Calculated properties

## SnScNaO4 (Pmc2_1)
HSE06 results
mean atomic volume: 11.9 A^3/atom

## antiperovskite InNd3C
r²SCAN results
mean atomic volume: 27.0 A^3/atom
measured: volume 26.01 Å³/atom (diffraction)

## Zr3TlC (Pm-3m), no spin
r²SCAN results
mean atomic volume: 19.1 A^3/atom

## LiLu2Te3 (Immm)
r²SCAN+rVV10 results
mean atomic volume: 27.0 A^3/atom